## Bi2BrI3Cl2, sheet
HSE06@PBE results
remark: doubtful
IP: 7.34 eV

## In₂SeS (space group R3m), isolated sheet, layer count 2
RPBE+D3 results
calculated bandgap: 1.26 eV

## β-Si3N4 (space group P63/m), (0001) surface, 7.2 Å film
PBEsol+D3(BJ) results
remark: doubtful: it includes the strain energy of another functional's geometry
E_surf: 3.44 J m⁻²
observed: Si3N4 (phase not stated): mean surface energy 1.8 J/m² (clean powder surface)

## CaSnO3 (space group R-3)
PBEsol results
calculated bandgap: 3.08 eV
observed: band gap 4.4 eV (powder, optical absorption)

## MnCr₂O₄ (space group I4₁md), Pd(Cr) defect, 1/8 substitution
LDA results
cell parameter a: 5.885 Å
length of lattice vector c: 8.094 Å
⟨d⟩ from the doped site to its 6 NNs: 2.135 Å
change in average atomic volume: 1.050 %

## ScAgP₂S₆ (space group P-31c), Ca(Sc) defect, 1/4 substitution
PBE+D3(BJ) results
remark: doubtful
total magnetization of the cell: 0.967 Bohr magnetons

## Sc₅InN₆ (space group P-3m1), neutral In(Sc) defect (site 3 of 3), 36-atom supercell, referenced to the pure elements
SevenNet-0 (machine-learned potential) results
formation enthalpy: 4.18 eV

## KCdSb (space group P4/nmm), (100) facet, film thickness 19.2 Å
r2SCAN results
E_surf: 0.35 J m⁻²

## naquite (FeSi), neutral V(Si) defect, calculated in a cell of 32 atoms
PBEsol results
remark: doubtful: the moment doesn't fit the electron count, so bands are partly filled on this k-mesh
total magnetization of the cell: 4.17 Bohr magnetons
maximum local spin moment: 0.991 Bohr magnetons

## α-PbO (space group P4/nmm), sheet, 2 layers
rev-vdW-DF2 results
energy of cleavage: 0.29 J m⁻²

## α-SnS, (010) facet, film thickness 6.0 Å
revPBE results
electron affinity (EA): 4.14 eV
observed: SnS (Pnma): electron affinity 3.65 eV (single crystal, 300 K, XPS and IPES)

## CsCl-type MgRh, (110) facet, film thickness 6.5 Å
PBE results
E_vac − EF: 4.37 eV